r2SCAN-L predicts that 21H-SiC [P3m1] (+3% biaxial strain in the (0001) plane, other dimensions held) has a calculated smallest direct gap of 2.969 eV. In experiments on unstrained SiC (3C, F-43m), the smallest direct gap is 6.0 eV (298 K).
DFT-r2SCAN gives InS [Pnnm] (+1.5% shear strain between [010] and [001]) a calculated smallest direct gap of 2.123 eV. When unstrained InS (Pnnm) is measured, the smallest direct gap is 2.45 eV (single crystal, 290 K, electroreflectance).
HSE12 gives K4AuCuAsP [Cm] a calculated smallest direct gap of 2.057 eV.
HSE06+D3 predicts that Al6Se5S [P3m1] (biaxial ε_∥ = +1.5%, (0001) plane) has a calculated smallest direct gap of 2.784 eV, a hole mass (harmonic mean over directions) of 0.564 m_e, an energy relative to the unstrained cell of 3.957 meV/atom and a mean in-plane stress, positive in tension of 1.752 GPa.
DFT-r2SCAN gives In2Al4As5P [P3m1] a calculated smallest direct gap of 1.452 eV.
DFT-HSE06 predicts that Li3PSe4 [Pmn2_1] (biaxial ε_∥ = -0.8%, (010) plane) has a calculated smallest direct gap of 2.991 eV, a hole mass (harmonic mean over directions) of 1.140 m_e, an energy relative to the unstrained cell of 0.389 meV/atom and a mean in-plane stress, positive in tension of -0.337 GPa.
HSE06+D3(BJ) predicts that SO3 [P2_1/c] has a calculated smallest direct gap of 7.599 eV.
evGW0@r2SCAN gives La3NbO7 [Pnma] (biaxial ε_∥ = -2.4%, (100) plane) a calculated smallest direct gap of 4.916 eV.
AM05 gives spinel-type Li2MoO4 a calculated smallest direct gap of 4.033 eV.
DFT-HSE06 predicts that LuIn2BiTe4 [P2/m] (cell parameters taken from LaIn2BiTe4) has a calculated smallest direct gap of 0.937 eV.
evGW@r2SCAN gives Ba2AgLiTe2F2 [P-4m2] (+4.5% shear strain between [001] and [100]) a calculated smallest direct gap of 3.684 eV and a median energy of the optical transitions of 6.625 eV.
DFT-HSE06 gives Cu2In2Te3S [C2] (+0.8% [001] uniaxial strain) a calculated smallest direct gap of 1.024 eV, an energy relative to the unstrained cell of 0.159 meV/atom and a uniaxial stress, positive in tension of 0.225 GPa.